Simulation summary

According to optB86b-vdW, Sn3Pt2S8Se2 (space group P3m1) (-1.5% uniaxial strain along [11-20]) has a strain energy per atom of 1.932 meV atom⁻¹ and a longitudinal stress in uniaxial tension (+) or compression (−) of -1.879 GPa.
According to AM05, SrAl2Zn2Ga2 (space group R-3m) (remark: doubtful: it includes the strain energy of another functional's geometry) has an E_form of -0.22 eV/atom.
At the r²SCAN level, Ir2CuMg (space group Cmm2) shows a theoretical band-gap energy of 0.00 eV.
According to GGA-PBEsol, TaW4Nb (space group P-3m1) has a cell volume per atom of 16.2 Å³/atom.
According to r²SCAN, Cd4Se5Sn (space group I-4) (+3% equibiaxial strain in (001), other strain components zero) (remark: without LO-TO splitting) has an ω_max(Γ) of 160 cm^-1.
According to SevenNet-0 (machine-learned potential), Ga6Hf3Ni2Zr (space group R3m) has a transverse sound velocity v_t of the polycrystalline aggregate of 2.262 km s⁻¹ and a θ_D^el of 299.8 K.
At the HSE level, Ni4ScZn (space group F-43m) shows a theoretical band-gap energy of 0.00 eV.
At the GGA-PBEsol level, PdSe2 (space group Pa-3) (under 4 GPa) shows a cell volume per atom of 18.7 Å³/atom. When PdSe2 (Pbca) at ambient pressure is measured, the volume is 21.20 Å³/atom (diffraction).
At the HSE level, In3Ti (space group I4/mmm) shows an E_form of -0.08 eV/atom.
At the PBEsol+DMFT level, kagome FeGe (uniaxially strained by -1.2% along [1-100]) shows a max. long-lived d moment (PM state) of 1.297 μB, a largest instantaneous d-shell magnetic moment of 2.051 μB and a quasiparticle mass enhancement factor m*/m_b of 2.888.
According to optB86b-vdW, CoRuV6 (space group Pm-3) has a cell volume per atom of 12.8 Å³/atom.
According to GGA-PBEsol, CrNi8V (space group P4/m) (ε_biax = +2.4% in the (001) plane) has a theoretical band-gap energy of 0.00 eV.